Simulation summary

HSE06 hybrid DFT run on chalcopyrite CdGeP2, carriers: holes finished: m_h* in the lightest direction (HSE06) = 0.22 m_0, largest eigenvalue of the HSE06 hole effective mass tensor = 0.45 m_0, assured hole density-of-states effective mass (HSE06) = 0.34 m_0, valence-band N_v*K* at the HSE06 level = 1.0, assured N_v*K* for holes (HSE06) = 1.0, smallest HSE06 direct gap between the top two valence bands near the band edge = 0.14 eV
Boltzmann equation in r2SCAN run on LuBeAsTe (P3m1, No. 156), temperature: 300 finished: directionally averaged lattice contribution to the thermal conductivity at room temperature (DFT, r2SCAN) = 8.76 W/(m·K), smallest principal value of the lattice thermal conductivity tensor at room temperature from the Boltzmann transport equation with r²SCAN = 8.21 W/(m·K), max/min LTC anisotropy at room temperature (DFT-r2SCAN + BTE) = 1.10, mean relative phonon linewidth at room temperature (r2SCAN) = 0.9 %, wave-like tunneling fraction of the lattice thermal conductivity at room temperature from the Boltzmann transport equation with r2SCAN = 0.54 %
r2SCAN meta-GGA run on ordered HgAs1.5P0.5 (Pc, No. 7) finished: average volume per atom = 26 A^3/atom
optB86b-vdW run on KSi2 (P-3m1) finished: magnetic moment per atom = 0.0 μB per atom
DD-r2SCANH with spin-orbit coupling run on ZrI2 (P6_3/mmc, No. 194) finished: minimum direct energy gap less the fundamental gap with the dielectric-dependent hybrid DD-r²SCANH = 0.79 eV
Boltzmann equation in the hybrid HSE06 run on YSc2N3 (P-3m1, No. 164) finished: κ_C/(κ_P + κ_C) at room temperature (phonon BTE, HSE06) = 2.70 %, κ_L,max/κ_L,min at room temperature (HSE06, BTE) = 1.11, lowest directional lattice thermal conductivity at room temperature from the Boltzmann transport equation with HSE06 = 15.06 W/(m·K), mean relative phonon linewidth at room temperature (BTE, HSE06) = 1.68 %, average lattice thermal conductivity at room temperature (HSE06) = 16.2 W/(m·K)
r2SCAN+rVV10 run on CdSeS(100) slab (P2_13, No. 198) finished: surface energy γ = 0.5 J/m²
r2SCAN meta-GGA run on YBeSi (I41md), spin-orbit: if heavy finished: r2SCAN resistivity of a square wire of width 8 nm at room temperature, including any spin-orbit correction = 34.2 micro-ohm cm
r2SCAN meta-GGA run on Sc2Si4O11 (C222_1, No. 20) finished: average volume per atom = 11 A^3/atom
r2SCAN meta-GGA run on Pb3In2S6 (C2/m, No. 12) finished: static ε_r = 55
r2SCAN+rVV10 run on Na2AgSb (Cmcm), temperature: 300 finished: κ_L along c at room temperature (r2SCAN-BTE) = 1.87 W/(m·K)
r2SCAN meta-GGA run on Al2HfO5 (P21/c) finished: formation energy from the elements = -3.4 eV/atom
r2SCAN+D4 run on 1T-TiSe2 (P-3m1, No. 164), wavelength: 700, thickness: 10 finished: minimum principal-axis plasma energy ħω_p,min = 0.53 eV, ω_p,mid/ω_p,max (principal values) = 1, spectral reflectance at 700 nm = 52 %, plasmonic figure of merit −ε′/ε″ at 700 nm = 0.11, perceptual lightness L* = 66, colour coordinate a* = 15
r2SCAN+U run on Sr6PbFe4O10Br4Cl2 (P-4m2, No. 115) finished: bulk modulus = 46 GPa
r2SCAN meta-GGA run on CaRh2Sb2 (P4/nmm) (remark: the magnetic order is undecided) finished: magnetic moment per atom = 0.0 μB per atom
r2SCAN meta-GGA run on CsAlSe2 (C2/c) finished: crystal density = 3.79 g/cc, decomposition energy ΔE_d (compound minus competing phases) = -109 meV per atom, cohesive energy (E_coh) = 3.73 eV/atom
self-consistent phonons (a learned potential corrected by r2SCAN, on DFT's structure as the potential relaxed it when warm) run on LiB12 (I-42m, No. 121), temperature: 300 finished: static ω_min in the supercell (SCPH, r2SCAN-corrected ML potential, T = 300 K) = -84 cm-1, static frequency of the softest cell-doubling mode at room temperature (SCPH, r2SCAN-corrected potential) = -23 cm-1, static ω(Γ) of the lowest optical branch at room temperature (SCPH, ML potential corrected to r2SCAN) = 99 cm-1, anharmonicity score σ^A with quantum zero-point fluctuations at room temperature from SCPH using an r2SCAN-corrected machine-learned potential = 0.29, SCPH atomic volume at room temperature using an r2SCAN-corrected potential = 7.79 A^3/atom, degree of anharmonicity σ at room temperature from SCPH with a machine-learned potential corrected to r2SCAN, neglecting zero-point vibrations = 0.30
r2SCAN meta-GGA run on Fe3Pt (Pm-3n) finished: magnetic moment per atom = 2.3 μB per atom; vs measured: Fe0.75Pt0.25 (Pm-3m): saturation moment per atom = 2.15 μB
r2SCAN meta-GGA run on Mg2IrSn(10-10) slab (P6_3/mmc, No. 194) finished: work function = 4.0 eV
HSE06 hybrid DFT run on B2O3 (Cc) finished: average volume per atom = 7 A^3/atom; vs measured: B2O3 (P3121): volume = 9.05 Å³/atom (diffraction)
HSE06 hybrid DFT run on ZnGa2SnP4 (I-42m, No. 121) finished: computed electronic band gap = 2.0 eV
r2SCAN+rVV10 with independent particles and HSE06's gap, at 589 nm run on patronite VS4 finished: birefringence at 589 nm (if below the direct band gap) = 0.366, refractive index at 589 nm (for photon energies below the direct gap) = 2.72
r2SCAN meta-GGA run on Nb6InSb (Pm-3, No. 200) (remark: the magnetic order is undecided) finished: lowest energy among non-FM spin configurations, referenced to FM = 0.4 meV per magnetic atom
r2SCAN+rVV10 run on Li3InBi2 (I-42d, No. 122) finished: bulk modulus = 28 GPa
r2SCAN meta-GGA run on Sc2HfN3 (Immm, No. 71) finished: formation energy from the elements = -2.2 eV/atom
r2SCAN+rVV10 run on KSrHfWO6 (F-43m, No. 216) finished: average volume per atom = 13 A^3/atom
r2SCAN meta-GGA run on stannite Ag2ZnSiSe4 (I-42m) finished: magnetic moment per atom = 0.0 μB per atom
r2SCAN meta-GGA run on ordered RbGa0.5Al0.5Sn2 (Cc, No. 9) finished: crystal density = 5.02 g/cc, decomposition energy ΔE_d (compound minus competing phases) = 75 meV per atom, cohesive energy (E_coh) = 2.78 eV/atom
Boltzmann equation in r2SCAN+rVV10 run on AgCdGaTe3 (Cm, No. 8) finished: coherence fraction κ_C/(κ_P + κ_C) at room temperature in vdW-corrected r2SCAN = 4.00 %, max/min LTC anisotropy at room temperature (DFT-r2SCAN + BTE) = 1.32, smallest principal value of the lattice thermal conductivity tensor at room temperature from the Boltzmann transport equation with r²SCAN = 1.42 W/(m·K), mode-averaged phonon linewidth normalized by frequency at room temperature in r2SCAN with van der Waals corrections = 3.4 %, isotropic average of the lattice thermal conductivity tensor at room temperature (Boltzmann transport, r2SCAN meta-GGA) = 1.60 W/(m·K)
HSE06 hybrid DFT run on BaBi3Ge3As5O24 (P3, No. 143) finished: average volume per atom = 12 A^3/atom
r2SCAN+U run on Li3UF6 (P2_1/m, No. 11) finished: formation energy from the elements = -3.5 eV/atom
r2SCAN meta-GGA run on PtC (Fm-3m, No. 225) finished: average volume per atom = 11 A^3/atom